Task: estimate the SG4 result for the (100) Nb<sub>2</sub>Ta<sub>2</sub>Ti surface (C2/m) (thickness t = 20.0 Å).
Answer: D(E) averaged from about 0.2 eV below to about 0.2 eV above E<sub>F</sub> 1.450 states/eV per atom

Q: What does r²SCAN give for the (110) surface of Ta4Mn (I4/m) (15.3 Å film)?
A: The mean nearest-neighbour distance is 2.649 angstrom, the geometric slab thickness excluding atomic radii is 13.73 angstrom and the minimum interatomic distance is 2.487 angstrom.

Task: estimate the TM result for the (10-10) surface of HfZr2C3 (P-3m1) (14.2 Å film).
Answer: work function φ 3.61 eV

Q: What does MACE-MPA-0 (machine-learned potential) give for Sn<sub>Mg</sub> in GaIn<sub>9</sub>Mg<sub>2</sub> (P4/mmm) (sublattice concentration 1/4)?
A: The energy of substitution is 0.25 eV.

Task: estimate the GGA-PBEsol result for RuRb<sub>2</sub>Cl<sub>4</sub>Br<sub>2</sub> (I4/mmm).
Answer: D(E) averaged from about 0.4 eV below to about 0.4 eV above E<sub>F</sub> 0.447 states/eV per atom, electron spin polarization in an energy window around E<sub>F</sub> -85.81 %, shear modulus (VRH average) 6.94 GPa, polycrystalline Young's modulus (Hill) 17.88 GPa, C11 24.80 GPa and C12 7.14 GPa

Task: estimate the r2SCAN+D4 result for barium orthosilicate (P2<sub>1</sub>/m).
Answer: V/N 17.3 Å3/atom
When Ba2SiO4 (Pnma) is measured, the volume is 15.84 Å³/atom (diffraction).

Task: estimate the OFR2 result for Zr4NiGa (I422) (remark: doubtful: it includes the strain energy of another functional's geometry).
Answer: ΔE<sub>f</sub> -0.38 eV atom⁻¹

Task: estimate the HSE result for CuScBaSe<sub>3</sub> (P2<sub>1</sub>/m).
Answer: calculated energy band gap 1.31 eV

Q: What does GAM give for a (001) film of PtNi (thickness of about 8 Å, with substitution of the outermost Ni by Ru) (remark: doubtful)?
A: The net magnetization is 0.94 μB per atom.

Task: estimate the r²SCAN result for Nb<sub>W</sub> (next to 6 Se) in MoW<sub>3</sub>Se<sub>3</sub>Te<sub>5</sub> (P3m1) (sublattice concentration 1/9) (remark: doubtful: it includes the strain energy of another functional's geometry).
Answer: energy of substitution -1.52 eV

Q: What does GGA-PBEsol give for InGa<sub>2</sub>NiLu<sub>3</sub>Ge<sub>2</sub> (Amm2)?
A: The D(E) averaged from about 0.4 eV below to about 0.4 eV above E<sub>F</sub> is 0.421 states/eV per atom and the mixing energy relative to Lu<sub>3</sub>NiGa<sub>2</sub>Ge<sub>3</sub> and Lu<sub>3</sub>NiGa<sub>2</sub>In<sub>3</sub> in the P-62m structure is 8.293 meV per atom.

Q: What does PET-OMAD-S (machine-learned potential) give for barium metavanadate (C2/m)?
A: The V/N is 17.9 Å3/atom.

Q: What does r²SCAN give for FeGeO3 clinopyroxene (C2/c)?
A: The electron spin polarization in an energy window around E<sub>F</sub> is -94.40 % and the largest atomic spin magnetic moment is 3.598 Bohr magnetons.

Task: estimate the mBEEF result for the (010) surface of Pd6AuSb2 (C2/m) (8.3 Å film).
Answer: D(E) averaged from about 0.2 eV below to about 0.2 eV above E<sub>F</sub> 0.484 states/eV per atom

Task: estimate the HSE result for a neutral Y vacancy (5-fold site) in Y2FeC2 (C2/m) (30-atom cell) (remark: doubtful: the run may have ended in a false, metastable or unconverged electronic or spin state).
Answer: D(E) averaged from about 0.4 eV below to about 0.4 eV above E<sub>F</sub> 0.221 states/eV per atom, electron spin polarization in an energy window around E<sub>F</sub> 8.91 %, net spin magnetisation per cell 10.89 Bohr magnetons and largest atomic spin magnetic moment 2.543 Bohr magnetons

Task: estimate the r²SCAN result for Ge<sub>Pb</sub> (8-fold site) in orthorhombic lead zirconate (sublattice concentration 1/8).
Answer: energy of substitution 0.58 eV

Q: What does GGA-PBEsol give for a (10-10) film of Sn<sub>2</sub>Al<sub>3</sub>PtCa<sub>3</sub> (thickness ≈ 12 Å, indices referred to the ordered cell, Mg substituted for the outermost Ca)?
A: The mean nearest-neighbour distance is 2.781 angstrom, the thickness t measured between outermost atomic centres is 10.88 angstrom and the nearest-neighbor distance between a substituted site and the rest of the film is 2.613 angstrom.

Q: What does GGA-PBEsol give for Cr<sub>V</sub> in L12 Rh<sub>3</sub>V (sublattice concentration 1/8)?
A: The energy of substitution is 1.30 eV.

Task: estimate the GGA-PBEsol result for Si<sub>B</sub> (site 2 of 2) in Ba<sub>5</sub>B<sub>4</sub>O<sub>10</sub>F<sub>2</sub> (C2/c) (sublattice concentration 1/8).
Answer: calculated energy gap between occupied and unoccupied states 1.174 eV

Task: estimate the r²SCAN result for I<sub>Te</sub> (next to 3 Mg and 1 Zn) in Zn<sub>2</sub>MgSeTe<sub>2</sub> (P3m1) (sublattice concentration 1/18).
Answer: lattice parameter a 4.303 angstrom, lattice parameter c 10.61 angstrom, average distance from the impurity site to the 4 nearest atoms 2.913 angstrom and relative change in volume per atom 0.944 %

Q: What does r²SCAN give for the (110) ZnRuMnV surface (F-43m) (thickness t = 8.3 Å) (remark: doubtful)?
A: The surface energy σ is 1.93 J m-2.

Task: estimate the rev-vdW-DF2 result for the (11-20) GaHf<sub>2</sub>C surface (R-3m) (thickness t = 8.1 Å).
Answer: calculated energy band gap 0.00 eV

Task: estimate the WC result for the (001) Y<sub>2</sub>MgF<sub>8</sub> surface (C2/m) (thickness t = 8.6 Å).
Answer: CBM depth below vacuum 0.95 eV

Q: What does PBEsol+DMFT give for a sheet of TiP<sub>2</sub>S<sub>6</sub> (R3) (1L)?
A: The largest local d moment surviving at long times in the paramagnet is 0.000 Bohr magnetons and the maximum instantaneous local moment of a d shell is 1.437 Bohr magnetons.

Q: What does r²SCAN give for Mg<sub>In</sub> in Ga<sub>3</sub>In<sub>2</sub>As<sub>4</sub>Sb (F222) (sublattice concentration 1/6)?
A: The energy of substitution is -0.27 eV.

Q: What does r2SCAN+rVV10 give for Pt<sub>3</sub>SnZrSe<sub>10</sub> (P3m1)?
A: The D(E) averaged from about 0.4 eV below to about 0.4 eV above E<sub>F</sub> is 0.137 states/eV per atom.

Task: estimate the MACE-MPA-0 (machine-learned potential) result for Sn<sub>Ge</sub> (site 1 of 2) in Co<sub>2</sub>UGe<sub>2</sub> (Cmmm) (sublattice concentration 1/12).
Answer: energy of substitution 1.07 eV

Q: What does r²SCAN give for the (100) MoWTa<sub>3</sub> surface (C2/m) (thickness t = 13.1 Å)?
A: The work function φ is 3.92 eV.

Task: estimate the r²SCAN result for V<sub>Sn</sub><sup>0</sup> in SnPtRh<sub>2</sub> (P4/mmm) (supercell size: 32 atoms).
Answer: D(E) averaged from about 0.4 eV below to about 0.4 eV above E<sub>F</sub> 0.857 states/eV per atom

Task: estimate the HSE result for Nb<sub>V</sub> in VBa<sub>2</sub>S<sub>4</sub> (I4/mmm) (sublattice concentration 1/5) (remark: doubtful: the average over energy may be far from the value at the Fermi level itself, and can even change the other way).
Answer: D(E) averaged from about 0.4 eV below to about 0.4 eV above E<sub>F</sub> 0.049 states/eV per atom and electron spin polarization in an energy window around E<sub>F</sub> 82.40 %

Q: What does GGA-PBEsol give for a neutral Ge vacancy in CePd2Ge2 (I4/mmm) (25-atom cell)?
A: The D(E) averaged from about 0.4 eV below to about 0.4 eV above E<sub>F</sub> is 2.143 states/eV per atom, the electron spin polarization in an energy window around E<sub>F</sub> is 41.07 %, the net spin magnetisation per cell is 3.016 Bohr magnetons and the largest atomic spin magnetic moment is 0.558 Bohr magnetons.

Q: What does GGA-PBEsol give for the (100) high-temperature WLa<sub>2</sub>O<sub>6</sub> surface (thickness t = 11.0 Å)?
A: The CBM depth below vacuum is 4.22 eV.